| crystal | symmetry | system | functional | remark | result | measured |
|---|---|---|---|---|---|---|
| AuAgRu4Y6 | I4/mmm, tetragonal | - | vdW-DF3-opt1 | - | volume 20.3 Å³ per atom | - |
| NiInBi | P63mc | - | PBEsol+DMFT | - | largest lasting moment of a d shell in the paramagnet 0.070 μB; largest instantaneous moment of a d shell 0.944 μB; mass enhancement of the quasiparticles 1.192 | - |
| γ-TaNO | - | (001) biaxial strain, ε = -0.8% | AM05 | - | energy relative to the unstrained cell 2.644 meV/atom; mean in-plane stress, positive in tension -3.985 GPa | - |
| NbMo2AlC2 | P63/mmc | - | DFT (LDA) | doubtful: it includes the strain energy of another functional's geometry | formation energy -0.36 eV per atom | - |
| Ni8Re | I4/mmm, tetragonal | - | HISS | - | density of states within about 0.2 eV of the Fermi level 0.475 states/eV per atom | - |
| Sc8Se7S5 | C2 | - | DFT (r2SCAN) | - | formation energy -2.08 eV per atom | - |
| Al6CuAg | Fm-3m, cubic | - | PET-OMAD-S (machine-learned potential) | - | shear modulus (Hill average) 35.03 GPa; Young's modulus (Hill average) 93.74 GPa; elastic constant C11 147.2 GPa; elastic constant C12 70.87 GPa; elastic constant C44 33.08 GPa; Poisson's ratio (Hill average) 0.338 | - |
| BiSeCl | P3m1 | - | r2SCAN+D3(BJ) | - | computed band gap 1.62 eV | - |
| Nb4CN | P-3m1, trigonal | - | BEEF-vdW | - | volume 14.0 Å³ per atom | - |
| Ag2B2STe2Se | C2 | - | revTPSS | doubtful: it includes the strain energy of another functional's geometry | formation energy 0.07 eV per atom | - |
| SiGeN2O | P1, triclinic | - | DFT (r2SCAN) | - | density 3.936 g/cm³; mean distance to the nearest neighbour 1.702 Å; lattice constant a 5.278 Å; lattice constant b 5.452 Å; lattice constant c 5.678 Å; mean distance from Ge to its 4 nearest neighbours 1.816 Å | - |
| Mn3HgS2Te2 | R3m, rhombohedral | - | DFT-PBEsol | not the ground state | density of states within about 0.2 eV of the Fermi level 0.467 states/eV per atom; spin polarisation near the Fermi level -47.21 %; largest spin moment on one atom 4.282 μB | - |
| chalcopyrite CdSnP2 | I-42d | - | DFT (r2SCAN) | - | formation energy -0.18 eV per atom | formation enthalpy -89.8 kJ/mol, or -0.233 eV/atom |
| CsGeSbBr6 | P312 | - | DFT (LDA) | without LO-TO splitting | highest zone-center phonon frequency 201 cm⁻¹ | - |
| GaSc2N3 | C2/m, monoclinic | - | WC | doubtful: it includes the strain energy of another functional's geometry | formation energy -1.67 eV per atom | - |
| Li3Lu3ZnAg2 | P-6 | - | SevenNet-l3i5 (machine-learned potential) | - | shear modulus (Hill average) 16.92 GPa; Young's modulus (Hill average) 45.99 GPa; highest zone-centre vibration of the computed cell 418.4 cm⁻¹; energy of mixing from LiLuZn and LiLuAg in the P-62m structure -13.35 meV/atom; Poisson's ratio (Hill average) 0.359; longitudinal speed of sound in a polycrystal 3.222 km/s | - |
| VHf3N | Pm-3m, cubic | lattice parameters set to Hf3TiN values | rSCAN | - | net magnetic moment 0.00 μB per atom | - |
| BaH4O2BrCl | Cm, monoclinic | - | hybrid DFT (HSE06) | doubtful | hole mass (harmonic mean over directions) 3.678 m_e | - |
| NbTaVC3 | Imm2, orthorhombic | - | DFT-PBEsol | - | bulk modulus 323 GPa | - |
| TaCoO3 | R-3, rhombohedral | - | r2SCAN+rVV10 | - | net magnetic moment 0.40 μB per atom | - |
| RhBaCl6 | R-3m, rhombohedral | - | AM05+SOC | - | net magnetic moment 0.03 μB per atom | - |
| Heusler GaCo2Ta | - | (001) biaxial strain, ε = -2.4% | hybrid DFT (HSE06) | - | volume 12.8 Å³ per atom | unstrained GaCo2Ta (Fm-3m): volume 12.99 Å³/atom (diffraction) |
| GaIn3N4 | I-42m, tetragonal | - | DFT (r2SCAN) | without LO-TO splitting | highest zone-center phonon frequency 620 cm⁻¹ | - |
| PdAgH3 | P63/mmc, hexagonal | lattice parameters set to KPdH3 values | hybrid DFT (HSE06) | - | lowest optical phonon at the zone centre (negative if imaginary) -414.4 cm⁻¹ | - |